Calculated properties

| formula | space group | system | functional | remark | result | expt. |
|---|---|---|---|---|---|---|
| TaMo3CN | Imm2 | (100) face, 8.5-Å-thick slab | MS-PBEl | - | density of states within about 0.2 eV of the Fermi energy 0.561 states/eV per atom | - |
| double perovskite Ca2ScOsO6 | - | (010) face, 5.6-Å-thick slab | DFT-PBEsol | not the ground state | VBM depth below vacuum 4.4 eV | - |
| D4-ordered silver antimony telluride | - | (110) face, 12.0-Å-thick slab | DFT (r2SCAN) | - | VBM depth below vacuum 4.4 eV | - |
| NbNiAl2 | I-4m2 | - | DFT (LDA) | doubtful: it includes the strain energy of another functional's geometry | ΔE_f -0.3 eV/atom | - |
| SnGeSi4N8 | Pm | - | GFN1-xTB (tight binding) | - | compression modulus 137 GPa | - |
| Y2Ni4CuP3 | P-4m2 | - | HISS | - | density of states within about 0.4 eV of the Fermi energy 0.288 states/eV per atom | - |
| nickel orthosilicate spinel | - | - | TM | - | largest on-site spin moment 0.000 μB | Ni2SiO4 (Pnma): ordered moment 2.08 μB (for Ni, 2 K, neutron powder diffraction) |
| Mn4FeCo3Al4 | I4mm | - | MACE-MPA-0 (machine-learned potential) | - | transverse sound velocity v_t of the polycrystalline aggregate 3.755 km/s; Θ_D (elastic) 547.8 K | - |
| Sr3In4Ge2 | C2/m | (110) face, 8.6-Å-thick slab | DFT (r2SCAN) | - | mean NN distance 2.955 Å; vertical distance between the film's topmost and bottommost nuclei 7.103 Å; minimum atomic pair distance r_min 2.760 Å | - |
| Al4GeSiO10 | Amm2 | - | hybrid DFT (HSE06) | - | calculated largest eigenvalue gap in the neighborhood of the Fermi level 6.503 eV; calculated gap between the highest occupied and lowest unoccupied levels 6.503 eV | - |
| Ir2Co2NiAl5 | - | slab cut parallel to the (110) plane, thickness ≈ 8 Å, indexed as {101} in the underlying tetragonal cell, Ag substituted for the outermost Al | DFT-PBEsol | - | work function Φ 4.5 eV | - |
| TiMnCu4Ga2 | P4/mmm | Ta on the Ti site, 1 in every 4 substituted | BEEF-vdW | - | density of states within about 0.4 eV of the Fermi energy 0.375 states/eV per atom; spin polarization near the Fermi level 5.28 %; M_tot per cell 15.64 μB; largest on-site spin moment 3.557 μB | - |
| RhPt3 | I4/mmm | (100) face, 9.7-Å-thick slab | DFT-PBEsol | - | specific surface energy 2.4 J m-2 | - |
| HfZrTiNi4As4 | Pm | - | DFT (r2SCAN) | - | atomic volume 15 A^3/atom | - |
| Pd2CuIn | P3m1 | (11-20) surface, 4.4 Å film | hybrid DFT (HSE06) | doubtful: it includes the strain energy of another functional's geometry | specific surface energy 1.0 J m-2 | - |
| SrMg2O3 | Immm | - | DFT (r2SCAN) | - | calculated E_g 4.1 eV | - |